Computed values

[r2SCAN meta-GGA] ordered Y2Se0.5S0.5Te2(100) (space group No. 44), 8.9 Å film: calculated band-gap energy = 0.83 eV
[GGA-PBE] ordered PbZr0.5Ti0.5O3 (space group No. 99), neutral interstitial Ti (Ti(i)), 30-atom cell, from the pure elements: formation energy E_f = 2.14 eV
[GGA-PBE] K6Cl5Br (space group No. 10): K_0 = 16 GPa
[SevenNet-0 (machine-learned potential)] aluminum tantalate (space group No. 60), neutral missing O atom (V(O)) (next to 2 Al and 1 Ta), 48-atom cell, from the pure elements: formation energy E_f = 5.10 eV
[PBE+D3(BJ)] BiSbSe3 (space group No. 160), 2D sheet, 1 layer: enthalpy of formation = -0.25 eV/atom
[GGA-PBEsol] ordered Al0.25In0.75P (space group No. 215): harmonic mean of the directional hole effective masses = 0.220 m0, Hill shear modulus = 35.13 GPa, VRH Young's modulus = 90.58 GPa, ΔE_mix vs. F-43m AlP and F-43m InP = 7.602 meV/atom, ν_H = 0.289, empirically estimated Vickers hardness = 5.305 GPa
[revPBE] LaAlTa2O8 (space group No. 8) (remark: doubtful: it includes the strain energy of another functional's geometry): enthalpy of formation = -2.71 eV/atom
[PBE+rVV10L] CoFe, (100)-oriented slab, about 8 Å thick, with Pt for the outermost Fe: magnetic moment = 1.89 μ_B/atom
[r2SCAN meta-GGA] TaTiCN (space group No. 123), neutral missing Ti atom (V(Ti)), 32-atom cell: mean density of states in a window of roughly ±0.4 eV centred on E_F = 0.317 states/eV per atom
[AM05] Ge7Si5 (space group No. 146), As substitutional on Si (As(Si)) (site 1 of 5), 1 in 10 (remark: doubtful: it includes the strain energy of another functional's geometry): substitution energy = 0.44 eV
[PBE+D3(BJ)] MgSiO3 (space group C2/m): calculated band-gap energy = 4.65 eV; vs measured: MgSiO3 (enstatite, Pbca): band gap 8.8 eV (300 K, normal-incidence specular reflectance)
[GGA-PBEsol] wurtzite Si0.5Ge0.5(10-10) (space group No. 186), 6.8 Å film, hydrogen-capped: E_vac − E_CBM = 3.56 eV
[MEAM (force field)] Al6CoNi2 (space group No. 162): transverse wave speed c_T in a polycrystalline solid = 3.018 km/s, Debye temperature derived from elastic moduli = 416.7 K
[r²SCAN+D3(BJ)] K2SeS2 (space group No. 36): maximum zone-centre phonon frequency ω_max of the modelled cell = 377.0 1/cm, ΔE_mix vs. Cmc21 K2S3 and Cmc21 K2Se3 = -6.258 meV/atom
[r²SCAN+D4] Na2HgO2 (space group I4/mmm), neutral Li interstitial, 25-atom cell, from the pure elements (remark: doubtful: it includes the strain energy of another functional's geometry): formation energy E_f = -0.56 eV
[PBE+D3(BJ)] ordered Hf0.75Ti0.25Se2 (space group No. 10), Br substitutional on Se (Br(Se)) (site 3 of 4), 1 in 16: unit cell dimension a = 6.336 Å, b = 3.660 Å, unit-cell edge length c = 12.14 Å, ⟨d⟩ from the doped site to its 3 NNs = 2.770 Å, relative change in volume per atom = 0.476 %
[r²SCAN+rVV10] ordered GeSe0.5Te0.5 (space group No. 26), 2D sheet, 3 layers: ⟨d_NN⟩ = 2.626 Å, thickness between the outermost atoms = 14.84 Å
[GGA-PBEsol] ZnSnSi2O7 (space group C2), Ge substituting for Si, 1 in 6: substitution energy = 3.46 eV
[HSE06@PBE] CdZnSnO4 (space group No. 74): calculated band-gap energy = 1.78 eV
[BLYP] MnSe (space group C2/m), Cl substituting for Se, under +2% of biaxial strain in the (11-20) plane, 1 in 18 (remark: doubtful): total spin magnetic moment of the cell = 0.000 μ_B, largest local magnetic moment (spin contribution) = 4.261 μ_B
[GGA-PBE] VSiC2 (space group R3m), (11-20) surface, 7.7 Å film: work function Φ = 4.30 eV
[HSEsol] bismuth selenoiodide (space group No. 62): calculated direct gap E_g,dir = 2.207 eV; vs measured: BiSeI (Pnma): smallest direct gap 1.39 eV (film, room-temperature photoluminescence peak)
[GGA-PBE] ordered In0.5Ga1.5S3 (space group No. 146): V/N = 19.8 A^3/atom
[PBE+D3(BJ)] 6R-TaSe2 (space group R3m), sheet, 2 layers: cleaving energy = 0.67 J/m^2